First-principles data

We ran r²SCAN+rVV10 on Ti16N17 (P-3m1) and found that its shear modulus G is 177 GPa and its Young's modulus E is 441 GPa. When InAlSb2 (Pmc21) is calculated with r²SCAN+rVV10, the shear modulus G is 26 GPa and the Young's modulus E is 68 GPa. We ran r²SCAN+rVV10 on MgZn4O5 (No. 4) and found that its shear modulus G is 42 GPa and its Young's modulus E is 115 GPa. We ran r2SCAN on BaIr2Zn2 (No. 139) and found that its shear modulus G is 43 GPa and its Young's modulus E is 114 GPa. We ran r²SCAN+rVV10 on Ba7Bi2Te4 (No. 1) and found that its shear modulus G is 16 GPa and its Young's modulus E is 41 GPa. When K2Pt2In (No. 164) is calculated with r²SCAN+rVV10, the shear modulus G is 8 GPa and the Young's modulus E is 22 GPa. We ran r2SCAN on NaAg3Th2O6 (No. 12) and found that its shear modulus G is 18 GPa and its Young's modulus E is 49 GPa. In the lab, YB2C2 (P4/mbm) shows a shear modulus of 87 GPa (polycrystal) and a Young's modulus of 207 GPa (polycrystal). We ran r2SCAN on YB2C2 (No. 127) and found that its shear modulus G is 131 GPa and its Young's modulus E is 318 GPa. We ran r2SCAN on Nb3Ag (No. 223) and found that its shear modulus G is 59 GPa and its Young's modulus E is 158 GPa. We ran r2SCAN on Hf8O15F2 (No. 2) and found that its shear modulus G is 95 GPa and its Young's modulus E is 240 GPa. We ran r²SCAN+rVV10 on sudburyite (palladium antimonide) and found that its shear modulus G is 35 GPa and its Young's modulus E is 95 GPa. We ran r2SCAN on Mg2Cr8Ir4Pd9Ag (Pm) and found that its shear modulus G is 57 GPa and its Young's modulus E is 153 GPa. We ran PBEsol on Sc6Hf21C25 (R-3m) and found that its shear modulus G is 159 GPa and its Young's modulus E is 381 GPa. We ran r2SCAN on MgAl2Si2O8 (Cmce) and found that its shear modulus G is 126 GPa and its Young's modulus E is 310 GPa. When HfTe2 (Fd-3m) is calculated with r²SCAN+rVV10, the shear modulus G is 22 GPa and the Young's modulus E is 55 GPa. When SrCaPrSbO6 (No. 2) is calculated with r2SCAN, the shear modulus G is 65 GPa and the Young's modulus E is 167 GPa.